DFT results

When VMnFeGa (space group F-43m) (+1.2% uniaxial strain along [111]) is calculated with PBEsol+DMFT, the long-time d-shell moment in the paramagnet (maximum over sites) is 0.709 μ_B, the instantaneous d-shell moment (maximum over sites) is 2.049 μ_B and the quasiparticle mass renormalisation is 1.631. We ran HSE06 on La2MnAlO6 (space group P4/mmm) (remark: doubtful: it includes the strain energy of another functional's geometry) and found that its E_form is -3.03 eV/atom. When cubic O3SrV (space group No. 221) is calculated with CHGNet 0.3.0 (machine-learned potential), the mean atomic volume is 11.9 Å³ per atom. When O3SrV (Pm-3m) is measured, the volume is 11.33 Å³/atom (diffraction). We ran r2SCAN on SrLaZn2Si2 (space group P-3m1) (+2.25% biaxial strain in the (0001) plane) and found that its electronic density of states near the Fermi level (within about 0.2 eV) is 0.374 states/eV per atom, its strain energy per atom is 11.24 meV atom⁻¹ and its average in-plane stress (σxx + σyy)/2 (tensile > 0) is 3.381 GPa. When FrAuCu2S2 (space group C2/m) is calculated with BEEF-vdW, the reciprocal of the direction-averaged inverse hole effective mass is 0.825 m0. When NiS3Y (space group No. 62) is calculated with r2SCAN, the electronic density of states near the Fermi level (within about 0.4 eV) is 0.410 states/eV per atom. When MnNiPt6V (space group No. 42) is calculated with PET-OMat-S (machine-learned potential), the E_form is -0.37 eV/atom. We ran Hartree-Fock on perovskite O3ScV (-0.5% uniaxial deformation along [010]) and found that its net magnetic moment μ is 0.40 Bohr magnetons per atom. We ran PET-OMat-S (machine-learned potential) on Hf3Fe2Ni (space group I4/mmm) (I4/mmm order with 67% unlike pairs) and found that its bulk modulus is 156 GPa. We ran r²SCAN+D3(BJ)-ATM on Al3CuSc2 (space group No. 156) and found that its E_form is -0.46 eV/atom. When Sc8Si (space group No. 139) is calculated with mBEEF, the mean atomic volume is 23.0 Å³ per atom. We ran HSE06 on dimanganese nitride (space group No. 162) and found that its calculated band gap is 0.00 eV. When MgO12V5 (space group No. 5) (uniaxially strained by +2% along [100], zero transverse strain) is calculated with PBEsol, the electronic density of states near the Fermi level (within about 0.4 eV) is 0.373 states/eV per atom, the spin polarization ratio near the Fermi energy is 49.89 %, the largest local magnetic moment (spin contribution) is 1.404 μ_B, the strain energy per atom is 1.955 meV atom⁻¹ and the uniaxial normal stress (compression negative) is 2.362 GPa. When CMo3 (space group No. 62) is calculated with r²SCAN+rVV10, the mean atomic volume is 12.7 Å³ per atom. We ran LDA on CH7N3O3 (space group No. 14) (remark: doubtful) and found that its electron effective mass is 8.88 m0. When SiTaZr (space group No. 189) is calculated with SevenNet-l3i5 (machine-learned potential), the Hill shear modulus is 46.08 GPa, the polycrystalline Young's modulus (Hill) is 125.6 GPa, the c11 is 227.5 GPa, the c12 is 127.7 GPa, the c13 is 129.6 GPa and the c33 is 168.3 GPa.